Simulation summary

With DFT-PBEsol, we obtain for Ti2CoPb (space group F-43m) (on the lattice of Ti2CoAl) a density of states N(E) averaged over approximately EF ± 0.2 eV of 0.568 states/eV per atom, an avg. Fermi velocity vF of 1.652 10⁵ m/s, a spin polarization near EF of -4.21 % and a maximum local spin moment of 1.421 μ_B. Calculations on ScNi2Si2 (space group I4/mmm) with DFT-PBEsol yield a density of states N(E) averaged over approximately EF ± 0.2 eV of 0.700 states/eV per atom, a Voigt–Reuss–Hill shear modulus of 66.43 GPa, an isotropic Young's modulus in the Voigt–Reuss–Hill (VRH) scheme of 174.6 GPa, a single-crystal elastic constant C11 of 228.6 GPa, a single-crystal elastic constant C12 of 88.61 GPa and a single-crystal elastic constant C13 of 133.6 GPa. With DFT (LDA), we obtain for Sc2NiAs (scandium nickel arsenide) (space group Amm2) a density of states N(E) averaged over approximately EF ± 0.2 eV of 0.679 states/eV per atom and an avg. Fermi velocity vF of 2.562 10⁵ m/s. With optB88-vdW, we obtain for LuAg2Al intermetallic (space group Fm-3m) a density of states N(E) averaged over approximately EF ± 0.2 eV of 0.380 states/eV per atom and an avg. Fermi velocity vF of 7.034 10⁵ m/s. Calculations on B20 MnGe (at 10 GPa) with DFT-PBEsol yield a density of states N(E) averaged over approximately EF ± 0.2 eV of 0.760 states/eV per atom, a spin polarization near EF of -33.04 % and a maximum local spin moment of 1.050 μ_B. Experiment gives MnGe (P213) an ordered moment of 1.81 μB (for Mn, in a model of a helix of constant moment, at 1.8 K, by neutron diffraction, on a powder). With DFT (LDA), we obtain for NbPdGe (niobium palladium germanide) (space group P-6m2) a density of states N(E) averaged over approximately EF ± 0.2 eV of 0.737 states/eV per atom. Calculations on TiZrCGe (space group P-6m2) with rev-vdW-DF2 yield a density of states N(E) averaged over approximately EF ± 0.2 eV of 0.390 states/eV per atom. With DFT-HSE06, we obtain for RuNi (space group P-3m1) a density of states N(E) averaged over approximately EF ± 0.2 eV of 0.636 states/eV per atom and an avg. Fermi velocity vF of 4.939 10⁵ m/s. With vdW-DF3-opt2, we obtain for Ti2GeC (space group R-3m) a density of states N(E) averaged over approximately EF ± 0.2 eV of 0.525 states/eV per atom and an avg. Fermi velocity vF of 3.805 10⁵ m/s. With DFT-r2SCAN, we obtain for Ca2Mg3Pd2 intermetallic (space group C2/m) (+2% biaxial strain in the (001) plane, other dimensions held) a density of states N(E) averaged over approximately EF ± 0.2 eV of 0.495 states/eV per atom, a strain energy of 5.992 meV atom⁻¹ and a mean biaxial stress (tension positive) of 1.980 GPa. Calculations on ScRhNiHg intermetallic (space group F-43m) with DFT-HSE06 yield a density of states N(E) averaged over approximately EF ± 0.2 eV of 0.503 states/eV per atom, an avg. Fermi velocity vF of 3.908 10⁵ m/s, a single-crystal elastic constant C11 of 123.2 GPa, a single-crystal elastic constant C12 of 157.3 GPa and a single-crystal elastic constant C44 of 63.37 GPa. With DFT-HSE06, we obtain for Na3HgF6 (sodium mercury fluoride) (space group R3) (at 8 GPa) (remark: doubtful: the average over energy may be far from the value at the Fermi level itself, and can even change the other way) a density of states N(E) averaged over approximately EF ± 0.2 eV of 0.861 states/eV per atom. Calculations on ZrVP (zirconium vanadium phosphide) (space group I4/mmm) with MGGAC yield a density of states N(E) averaged over approximately EF ± 0.2 eV of 0.505 states/eV per atom. Calculations on L12 TiPd3 (space group Pm-3m) (+2% biaxial strain in the (001) plane) with WC yield a density of states N(E) averaged over approximately EF ± 0.2 eV of 0.604 states/eV per atom, an avg. Fermi velocity vF of 2.012 10⁵ m/s, a strain energy of 9.721 meV atom⁻¹ and a mean biaxial stress (tension positive) of 4.931 GPa. With DFT-PBEsol, we obtain for MgAgNiAl intermetallic (space group F-43m) a density of states N(E) averaged over approximately EF ± 0.2 eV of 0.367 states/eV per atom, an avg. Fermi velocity vF of 8.749 10⁵ m/s, a Voigt–Reuss–Hill shear modulus of 41.80 GPa, an isotropic Young's modulus in the Voigt–Reuss–Hill (VRH) scheme of 111.5 GPa, a single-crystal elastic constant C11 of 140.6 GPa and a single-crystal elastic constant C12 of 97.62 GPa. With DFT (LDA), we obtain for Nb2TaC3 (niobium tantalum carbide) (space group Immm) a density of states N(E) averaged over approximately EF ± 0.2 eV of 0.339 states/eV per atom. With DFT-HSE06, we obtain for YGa3 (space group Pm-3m) a density of states N(E) averaged over approximately EF ± 0.2 eV of 0.474 states/eV per atom and an avg. Fermi velocity vF of 5.565 10⁵ m/s. Calculations on Y3AgGa2 (space group P4/mmm) (on the lattice of Sc3AgGa2) with DFT-HSE06 yield a density of states N(E) averaged over approximately EF ± 0.2 eV of 0.416 states/eV per atom. With DFT (LDA), we obtain for Nb2O3 (niobium oxide) (space group C2/c) a density of states N(E) averaged over approximately EF ± 0.2 eV of 0.303 states/eV per atom. Calculations on SrCaAu2Zn intermetallic (space group Imm2) (-1% uniaxial strain along [001]) with DFT-HSE06 yield a density of states N(E) averaged over approximately EF ± 0.2 eV of 0.376 states/eV per atom, a strain energy of 0.565 meV atom⁻¹ and an applied uniaxial stress (σ > 0 for tension) of -0.644 GPa. Calculations on CaNiGe (calcium nickel germanide) (space group P4/nmm) with OFR2 yield a density of states N(E) averaged over approximately EF ± 0.2 eV of 0.709 states/eV per atom. With DFT-HSE06, we obtain for IrIn6 (space group P4/mmm) (+1.5% biaxial strain in the (110) plane) (remark: doubtful) a density of states N(E) averaged over approximately EF ± 0.2 eV of 0.424 states/eV per atom. With DFT-r2SCAN, we obtain for CrSnO2 (space group P63/mmc) (+0.75% biaxial strain in the (11-20) plane) a density of states N(E) averaged over approximately EF ± 0.2 eV of 0.101 states/eV per atom, a spin polarization near EF of 4.93 %, a maximum local spin moment of 2.633 μ_B, a strain energy of 1.207 meV atom⁻¹ and a mean biaxial stress (tension positive) of 2.041 GPa. Calculations on Hf2CoPdGe2 (hafnium cobalt palladium germanide) (space group P3m1) with HISS+SOC yield a density of states N(E) averaged over approximately EF ± 0.2 eV of 0.302 states/eV per atom.